Simulation summary

We ran PET-OMAD-S (machine-learned potential) on Au$_{2}$Na$_{4}$CTe [Amm2] (remark: without LO-TO splitting) and found that its top zone-centre optical mode is 604 1/cm.
When Ga$_{2}$TeSe [P-6m2] (at a pressure of 4 GPa) is calculated with PET-MAD-S 1.6+D3(BJ) (machine-learned potential) (remark: without LO-TO splitting), the top zone-centre optical mode is 325 1/cm.
We ran PBEsol on Ga$_{4}$N$_{3}$Sb [Amm2] (remark: without LO-TO splitting) and found that its top zone-centre optical mode is 598 1/cm.
When ZnLiPS$_{4}$ [I-4] (at a pressure of 0.5 GPa) is calculated with r2SCAN (remark: without LO-TO splitting), the top zone-centre optical mode is 551 1/cm.
When SiGe [Pmma] (+2.4% equibiaxial strain in (100)) is calculated with WC (remark: without LO-TO splitting), the top zone-centre optical mode is 471 1/cm. As measured, Si0.5Ge0.5 (diamond-type random alloy, Fd-3m) has a highest zone-centre phonon of 490 cm⁻¹ (film, 300 K, Raman scattering).
When Cd2AsBr [R3m, #160] (on the lattice of Cd2AsI) is calculated with PET-OMat-S+D3(BJ) (machine-learned potential) (remark: without LO-TO splitting), the top zone-centre optical mode is 203 1/cm.
When NaCl-type BaO is calculated with PBE (remark: without LO-TO splitting), the top zone-centre optical mode is 73 1/cm. Experimentally, it has a highest zone-centre phonon of 146 cm⁻¹ (infrared TO mode).
When ZrN [P63/mmc] is calculated with SevenNet-0 (machine-learned potential) (remark: without LO-TO splitting), the top zone-centre optical mode is 377 1/cm.
We ran MACE-MPA-0 (machine-learned potential) on ZrHf$_{5}$N$_{6}$ [P4/mmm] (remark: without LO-TO splitting) and found that its top zone-centre optical mode is 466 1/cm.
We ran r2SCAN on GeSi$_{7}$ [R3m] (using the SnSi$_{7}$ cell parameters) (remark: without LO-TO splitting) and found that its top zone-centre optical mode is 478 1/cm.
When FeNi [Pm-3m] is calculated with vdW-DF-cx (remark: without LO-TO splitting), the top zone-centre optical mode is 214 1/cm.
When InGa2Al3P6 [Pm] is calculated with PBEsol (remark: without LO-TO splitting), the top zone-centre optical mode is 440 1/cm.
We ran LDA on GeSi$_{5}$ [Imm2] (at a pressure of 8 GPa) (remark: without LO-TO splitting) and found that its top zone-centre optical mode is 553 1/cm.
We ran r2SCAN on Sn [P6$_{3}$/mmc] (remark: without LO-TO splitting) and found that its top zone-centre optical mode is 192 1/cm. When Sn (beta-Sn, body-centred tetragonal, I41/amd) is measured, the highest zone-centre phonon is 125.1 cm⁻¹ (300 K, Raman scattering).
When Ca3PSb [Pmm2] (-2.25% biaxial strain in the (010) plane) is calculated with PET-MAD-S 1.6 (machine-learned potential) (remark: without LO-TO splitting), the top zone-centre optical mode is 283 1/cm.
When RuCuAl2 [P4/mmm] is calculated with PET-OMat-S (machine-learned potential) (remark: without LO-TO splitting), the top zone-centre optical mode is 413 1/cm.
When CsCl-type AgLi [Pm-3m] (+2% axial strain in the [110] direction) is calculated with PBEsol (remark: without LO-TO splitting), the top zone-centre optical mode is 347 1/cm.
When cubic HfO$_{2}$ is calculated with LDA (remark: without LO-TO splitting), the top zone-centre optical mode is 606 1/cm. In the lab, HfO2 (monoclinic, P21/c) shows a highest zone-centre phonon of 774 cm⁻¹ (highest Raman-active mode, Raman spectroscopy).
When a free-standing 2D crystal of CdSnO$_{2}$ is calculated with LDA (remark: without LO-TO splitting), the top zone-centre optical mode is 554 1/cm.
When K4PbTe3 [I4/mcm] is calculated with PET-OMAD-S (machine-learned potential) (remark: without LO-TO splitting), the top zone-centre optical mode is 168 1/cm.
We ran PBE+D3(BJ) on GaInN$_{2}$ [P-4m2] (remark: without LO-TO splitting) and found that its top zone-centre optical mode is 606 1/cm.
When ZnCd$_{2}$Te$_{3}$ [I-4m2] (-3% axial strain in the [001] direction) is calculated with LDA (remark: without LO-TO splitting), the top zone-centre optical mode is 187 1/cm.
When half-Heusler BiNiLu (-0.5% equibiaxial strain in (001)) is calculated with PBEsol (remark: without LO-TO splitting), the top zone-centre optical mode is 186 1/cm.
We ran SevenNet-l3i5 (machine-learned potential) on GaPdLi$_{2}$ [F-43m] (remark: without LO-TO splitting) and found that its top zone-centre optical mode is 378 1/cm.
When TaPb$_{2}$ScO$_{6}$ [Amm2] is calculated with MACE-MPA-0 (machine-learned potential) (remark: without LO-TO splitting), the top zone-centre optical mode is 710 1/cm. When TaPb2ScO6 (Fm-3m) is measured, the highest zone-centre phonon is 830 cm⁻¹ (Raman scattering).
When InCu [P4/mmm] is calculated with PET-MAD-S 1.6 (machine-learned potential) (remark: without LO-TO splitting), the top zone-centre optical mode is 146 1/cm.
When Ge3As4 [P63] is calculated with SevenNet-0 (machine-learned potential) (remark: without LO-TO splitting), the top zone-centre optical mode is 250 1/cm.
When AuCu3-type ScIn3 [Pm-3m] is calculated with PBE (remark: without LO-TO splitting), the top zone-centre optical mode is 176 1/cm.
We ran MACE-MPA-0 (machine-learned potential) on MoWNb$_{2}$ [Pmm2] (remark: without LO-TO splitting) and found that its top zone-centre optical mode is 260 1/cm.
When InSc$_{2}$YN$_{4}$ [I4/mmm] (+2.25% axial strain in the [100] direction) is calculated with optB88-vdW (remark: without LO-TO splitting), the top zone-centre optical mode is 547 1/cm.
We ran PET-OMat-S (machine-learned potential) on PtPdSi2 [Pm] (remark: without LO-TO splitting) and found that its top zone-centre optical mode is 395 1/cm.
When a sheet of MoSe2 is calculated with PET-OMat-S (machine-learned potential) (remark: without LO-TO splitting), the top zone-centre optical mode is 345 1/cm.